When NaFeO3 [C2/m] is calculated with r2SCAN, the net magnetic moment μ is 0.00 μB/atom.

When K5Ti6Te12 [Cm] is calculated with r2SCAN+rVV10 (remark: the magnetic order is undecided), the net magnetic moment μ is 0.22 μB/atom.

We ran r2SCAN on Sc4FeBe [P2/m] and found that its net magnetic moment μ is 0.05 μB/atom.

We ran r2SCAN on silver gallium sulfide (AgGaS2) [P4_2/mbc] and found that its net magnetic moment μ is 0.00 μB/atom.

We ran r2SCAN on AlNbO3 [R-3] (remark: the magnetic order is undecided) and found that its net magnetic moment μ is 0.00 μB/atom.

When In2Zr3TiS8 [R-3m] is calculated with r2SCAN, the net magnetic moment μ is 0.00 μB/atom.

We ran r2SCAN on PdSi3 [I-4m2] and found that its net magnetic moment μ is 0.00 μB/atom.

When Sn3NbTe5 [P3] is calculated with r2SCAN+rVV10, the net magnetic moment μ is 0.00 μB/atom.

When Fe2CoSi [Cmcm] is calculated with PBEsol (remark: the magnetic order is undecided), the net magnetic moment μ is 1.11 μB/atom. Measurements on Fe2CoSi (inverse Heusler Xa (Hg2CuTi type), F-43m) find a saturation moment per atom of 1.248 μB.

We ran r2SCAN on Cu2GeO5 [R-3m] and found that its net magnetic moment μ is 0.00 μB/atom.

When Ti7B3 [Pmn2_1] is calculated with r2SCAN, the net magnetic moment μ is 0.00 μB/atom.

We ran r2SCAN+rVV10 on MgZrTe3 [R-3] and found that its net magnetic moment μ is 0.00 μB/atom.

When SnSe7 [I4/mmm] is calculated with r2SCAN+rVV10, the net magnetic moment μ is 0.00 μB/atom.

When Cu2Mo2Te5 [P2_1/c] is calculated with r2SCAN+rVV10, the net magnetic moment μ is 0.00 μB/atom.

When GaAlBN3 [P21] is calculated with r2SCAN, the net magnetic moment μ is 0.00 μB/atom.

We ran r2SCAN on FeCr3Te6 [P-31c] and found that its net magnetic moment μ is 1.23 μB/atom.

When ThMn3Ga2 [P6/mmm] is calculated with r2SCAN, the net magnetic moment μ is 0.00 μB/atom.

We ran r2SCAN on FeCo4Pt2Ga [Amm2] and found that its net magnetic moment μ is 1.32 μB/atom.

When Ba3SrSc2Os2O12 [Pn-3m] is calculated with r2SCAN, the net magnetic moment μ is 0.00 μB/atom.

We ran r2SCAN on HgAs2S4 [P1] and found that its net magnetic moment μ is 0.00 μB/atom.

We ran r2SCAN+rVV10 on Li2CaB6Te2 [Cm] and found that its net magnetic moment μ is 0.00 μB/atom.

We ran r2SCAN on Ag3AlGe2 [Pmma] and found that its net magnetic moment μ is 0.00 μB/atom.

We ran r2SCAN+rVV10 on GaSnSbSe5 [P3m1] and found that its net magnetic moment μ is 0.00 μB/atom.

We ran r2SCAN on LiB2H7 [P4_122] and found that its net magnetic moment μ is 0.00 μB/atom.

We ran r2SCAN+U on Cu9Mg8Fe3Sb4O27 [P321] (remark: the magnetic order is undecided) and found that its net magnetic moment μ is 0.10 μB/atom.

We ran r2SCAN+rVV10 on Sr2ZnSiS5 [Pbca] and found that its net magnetic moment μ is 0.00 μB/atom.

When GdAlO2 [P-3] is calculated with r2SCAN (remark: the magnetic order is undecided), the net magnetic moment μ is 0.64 μB/atom.

When AgO [P21/c] is calculated with r2SCAN, the net magnetic moment μ is 0.00 μB/atom.

We ran r2SCAN+rVV10 on Co3Bi [Cmcm] and found that its net magnetic moment μ is 0.00 μB/atom.

When FeNi2Bi [P-1] is calculated with r2SCAN+rVV10 (remark: the magnetic order is undecided), the net magnetic moment μ is 1.07 μB/atom.

We ran r2SCAN+rVV10 on K16LiMgV8Mn6H48 [Fm-3m] and found that its net magnetic moment μ is 0.51 μB/atom.

When cubic double perovskite BYNO is calculated with r2SCAN, the net magnetic moment μ is 0.00 μB/atom.